DFT results

L12-ordered Au<sub>3</sub>Cu by PET-OMAD-S (machine-learned potential) → G<sub>VRH</sub> 34.57 GPa, E<sub>VRH</sub> 96.58 GPa, single-crystal elastic constant C11 190.3 GPa, single-crystal elastic constant C12 139.5 GPa, single-crystal elastic constant C44 42.47 GPa, Poisson's ratio from the Hill-averaged bulk and shear moduli 0.397
Zr3InN4 (Pm-3m) by SevenNet-l3i5 (machine-learned potential) → G<sub>VRH</sub> 96.68 GPa, E<sub>VRH</sub> 255.7 GPa, single-crystal elastic constant C11 422.6 GPa, single-crystal elastic constant C12 149.1 GPa, single-crystal elastic constant C44 76.42 GPa, Poisson's ratio from the Hill-averaged bulk and shear moduli 0.323
MoCrB<sub>8</sub> (C2/m, #12) by PET-OMat-S (machine-learned potential) → G<sub>VRH</sub> 229.2 GPa, E<sub>VRH</sub> 529.4 GPa
Sn<sub>4</sub>S<sub>7</sub>Se (R3m, #160) by MACE-MPA-0 (machine-learned potential) → G<sub>VRH</sub> 25.12 GPa, E<sub>VRH</sub> 61.92 GPa, single-crystal elastic constant C11 75.24 GPa, single-crystal elastic constant C12 20.72 GPa, single-crystal elastic constant C13 17.87 GPa, single-crystal elastic constant C33 83.69 GPa
Co2AgTi (P-6m2) by SevenNet-0 (machine-learned potential) → G<sub>VRH</sub> 35.77 GPa, E<sub>VRH</sub> 98.83 GPa, single-crystal elastic constant C11 179.8 GPa, single-crystal elastic constant C12 132.2 GPa, single-crystal elastic constant C13 98.93 GPa, single-crystal elastic constant C33 231.8 GPa
BaCdC<sub>2</sub>O<sub>6</sub> (R-3m, #166), cell parameters taken from BaMgC<sub>2</sub>O<sub>6</sub> by MACE-MPA-0 (machine-learned potential) → G<sub>VRH</sub> 21.44 GPa, E<sub>VRH</sub> 60.34 GPa, single-crystal elastic constant C11 185.3 GPa, single-crystal elastic constant C12 97.60 GPa, single-crystal elastic constant C13 85.59 GPa, single-crystal elastic constant C33 112.5 GPa
aluminate sodalite Cd<sub>4</sub>Al<sub>6</sub>O<sub>12</sub>S by PBE → G<sub>VRH</sub> 33.78 GPa, E<sub>VRH</sub> 90.86 GPa, single-crystal elastic constant C11 133.9 GPa, single-crystal elastic constant C12 79.32 GPa, single-crystal elastic constant C44 38.96 GPa
Au<sub>2</sub>CuAl (I-4m2, #119) by EAM (force field) → G<sub>VRH</sub> 36.39 GPa, E<sub>VRH</sub> 99.88 GPa, single-crystal elastic constant C11 156.8 GPa, single-crystal elastic constant C12 115.7 GPa, single-crystal elastic constant C13 116.8 GPa, single-crystal elastic constant C33 162.8 GPa
CuGaSSe (Cc) by PET-OMat-S (machine-learned potential) → G<sub>VRH</sub> 30.95 GPa, E<sub>VRH</sub> 80.41 GPa
PdPt2Ni9 (Cmmm) by EAM (force field) → G<sub>VRH</sub> 69.20 GPa, E<sub>VRH</sub> 186.1 GPa
CuPt-ordered In<sub>2</sub>PAs by PBEsol (remark: doubtful) → G<sub>VRH</sub> 28.32 GPa, E<sub>VRH</sub> 73.29 GPa, single-crystal elastic constant C11 103.4 GPa, single-crystal elastic constant C12 42.30 GPa, single-crystal elastic constant C13 33.06 GPa, single-crystal elastic constant C33 110.1 GPa
Hf<sub>3</sub>Sn<sub>3</sub>N<sub>8</sub> (P-6, #174) by r2SCAN → G<sub>VRH</sub> 24.37 GPa, E<sub>VRH</sub> 68.74 GPa, single-crystal elastic constant C11 142.1 GPa, single-crystal elastic constant C12 123.2 GPa, single-crystal elastic constant C13 94.12 GPa
RhCoCuNi (Cm, #8) by SevenNet-0 (machine-learned potential) → G<sub>VRH</sub> 60.10 GPa, E<sub>VRH</sub> 164.2 GPa, max. Γ phonon freq. (computed cell) 258.8 cm⁻¹, E − E(Pmm2 order, 50% unlike pairs) 3.618 meV/atom
BAl2As2Sb (Cm) by MACE-MPA-0+D3(BJ) (machine-learned potential) → G<sub>VRH</sub> 30.54 GPa, E<sub>VRH</sub> 81.40 GPa
diamond cubic Si (Fd-3m) by PET-OMAD-S (machine-learned potential) → G<sub>VRH</sub> 50.73 GPa, E<sub>VRH</sub> 127.6 GPa, single-crystal elastic constant C11 137.5 GPa, single-crystal elastic constant C12 63.03 GPa, single-crystal elastic constant C44 62.43 GPa, Poisson's ratio from the Hill-averaged bulk and shear moduli 0.258 [measured: shear modulus = 65 GPa (single crystal, approximate), Young's modulus = 160 GPa (diamond), C11 = 165.6 GPa (298 K), C12 = 64 GPa (cubic, single crystal, 298 K, adiabatic), C44 = 80 GPa (single crystal, 300 K), Poisson's ratio = 0.22 (298 K)]
HfMoS<sub>4</sub> (P-6m2, #187) by rev-vdW-DF2 → G<sub>VRH</sub> 26.81 GPa, E<sub>VRH</sub> 69.37 GPa, single-crystal elastic constant C11 180.0 GPa, single-crystal elastic constant C12 70.83 GPa, single-crystal elastic constant C13 12.08 GPa, single-crystal elastic constant C33 57.76 GPa
MgCd<sub>2</sub>ZnO<sub>4</sub> (Pm, #6) by SevenNet-0 (machine-learned potential) → G<sub>VRH</sub> 28.32 GPa, E<sub>VRH</sub> 77.81 GPa
ZnCl2 (R-3m) by PBE+D3(BJ) → G<sub>VRH</sub> 12.18 GPa, E<sub>VRH</sub> 31.54 GPa, single-crystal elastic constant C11 76.97 GPa, single-crystal elastic constant C12 30.62 GPa, single-crystal elastic constant C13 8.37 GPa
SiSn (P-3m1, #164) by GFN1-xTB (tight binding) → G<sub>VRH</sub> 16.49 GPa, E<sub>VRH</sub> 45.03 GPa, single-crystal elastic constant C11 74.67 GPa, single-crystal elastic constant C12 39.38 GPa, single-crystal elastic constant C13 41.24 GPa, single-crystal elastic constant C33 120.0 GPa
Ge<sub>2</sub>SSe (R-3m, #166) by SevenNet-l3i5 (machine-learned potential) → G<sub>VRH</sub> 31.63 GPa, E<sub>VRH</sub> 79.54 GPa, single-crystal elastic constant C11 96.58 GPa, single-crystal elastic constant C12 30.35 GPa, single-crystal elastic constant C13 40.21 GPa, single-crystal elastic constant C33 77.52 GPa
CdFe<sub>2</sub>O<sub>4</sub> (I4<sub>1</sub>/amd, #141) by PBEsol → G<sub>VRH</sub> 36.48 GPa, E<sub>VRH</sub> 101.4 GPa, maximum spin magnetic moment on a single atom 3.653 μ_B, Poisson's ratio from the Hill-averaged bulk and shear moduli 0.389, polycrystalline longitudinal elastic wave velocity v<sub>l</sub> 5.841 km s⁻¹, speed of sound (shear waves, polycrystal) 2.486 km s⁻¹
MgZnSc<sub>4</sub>O<sub>8</sub> (F-43m, #216) by rigid-ion Morse (force field) → G<sub>VRH</sub> 72.80 GPa, E<sub>VRH</sub> 190.1 GPa, single-crystal elastic constant C11 241.8 GPa, single-crystal elastic constant C12 123.5 GPa, single-crystal elastic constant C44 83.64 GPa
WTaCo<sub>6</sub> (P-6m2, #187) by MACE-MPA-0 (machine-learned potential) → G<sub>VRH</sub> 110.0 GPa, E<sub>VRH</sub> 286.8 GPa, single-crystal elastic constant C11 407.0 GPa, single-crystal elastic constant C12 170.5 GPa, single-crystal elastic constant C13 151.5 GPa, single-crystal elastic constant C33 437.6 GPa
wurtzite CdS by PET-MAD-S 1.6 (machine-learned potential) → G<sub>VRH</sub> 14.94 GPa, E<sub>VRH</sub> 41.46 GPa, single-crystal elastic constant C11 83.64 GPa, single-crystal elastic constant C12 54.56 GPa, single-crystal elastic constant C13 46.13 GPa, single-crystal elastic constant C33 90.24 GPa [measured: shear modulus = 15 GPa, Young's modulus = 45 GPa, C11 = 83.1 GPa (greenockite, single crystal, 298 K, constant electric field), C12 = 58.1 GPa (hexagonal, single crystal, constant electric field), C13 = 46.3 GPa (wurtzite), C33 = 93.8 GPa]